HSE06 predicts that antimony selenide iodide (SbSeI) (Pnma) has a calculated bandgap of 1.88 eV. In experiments on it, the band gap is 1.7 eV.
HSE06 predicts that NaIn4Br5 (Cmcm) has a calculated bandgap of 1.11 eV.
PBE gives YNiSi2 (Cmcm) a calculated bandgap of 0.00 eV.
HSE06 gives Li4ZnIrO6 (C2) a calculated bandgap of 1.86 eV.
HSEsol predicts that RbTlTe2 (I4/mcm) has a calculated bandgap of 0.86 eV.
HSE06 predicts that Ra4SrO5 (R-3m) has a calculated bandgap of 3.25 eV.
HSE06 gives LiAlSiI3Br5 (P213) a calculated bandgap of 4.05 eV.
HSE06 gives Bi2AlI5 (C2/m) a calculated bandgap of 1.63 eV.
DD-r2SCANH with spin-orbit coupling predicts that Ba2CaTeO6 (Fm-3m) has a calculated bandgap of 6.64 eV.
HSE06 gives Sc2Se2IBr (Pmm2) a calculated bandgap of 2.26 eV.
r2SCAN predicts that Ba2CoSbO6 (P4mm) has a calculated bandgap of 1.13 eV.
HSE06 gives Mn2InAsTe (I4mm) a calculated bandgap of 0.96 eV.
HSE06 predicts that Rb2AuSn (Cmcm) has a calculated bandgap of 0.00 eV.
HSE06 predicts that magnesium tin nitride (MgSnN2) (Pmc21) has a calculated bandgap of 2.17 eV. In experiments on MgSnN2 (alloy, Fm-3m), the band gap is 2.3 eV.
HSE06 gives chromic chloride (CrCl3) (R-3c) a calculated bandgap of 2.51 eV. Experiment gives CrCl3 (phase not stated) a band gap of 3.0 eV (bulk).
HSE06 predicts that alpha-gallium(III) phosphate has a calculated bandgap of 6.68 eV. Experimentally, GaPO4 (P3121) has a band gap of 7.1 eV.
r2SCAN predicts that LiInSnF6 (Pc) has a calculated bandgap of 4.32 eV.
HSE06 gives MgZnS2 (I-42d) a calculated bandgap of 3.88 eV.
r2SCAN+rVV10 predicts that NbSe2Cl2 (P-1) has a calculated bandgap of 1.18 eV.
HSE06 predicts that Na2ZnSiS4 (I-4) has a calculated bandgap of 4.36 eV.
r2SCAN+rVV10 gives Sr2(HSO4)2(SO4) (C2/c) a calculated bandgap of 6.54 eV.
DD-r2SCANH gives titanite-type CaAlSiO4F a calculated bandgap of 9.48 eV.
an optimally tuned hybrid gives HeSiO2 (Ima2) a calculated bandgap of 11.62 eV.
PBE predicts that GdCrS3 (Pnma) has a calculated bandgap of 0.54 eV.
HSE06 predicts that Ba5Ga4Se10 (Fmm2) has a calculated bandgap of 2.84 eV.
HSEsol gives LaYCu2Te4 (C2/m) a calculated bandgap of 0.14 eV.
HSE06 predicts that PbHfS3 (Pnma) has a calculated bandgap of 2.16 eV.
r2SCAN gives Cs3YF6 (Fm-3m) a calculated bandgap of 6.69 eV.
r2SCAN gives magnesium aluminium hydride (MgAl2H8) (Cmmm) a calculated bandgap of 3.65 eV.
HSE06 predicts that Cs2PtI4Cl2 (I4/mmm) has a calculated bandgap of 1.05 eV.
r2SCAN+rVV10 gives CsCo2As2 (I4/mmm) a calculated bandgap of 0.00 eV.
HSE06 predicts that Tl2PdCl4F2 (I4/mmm) has a calculated bandgap of 1.29 eV.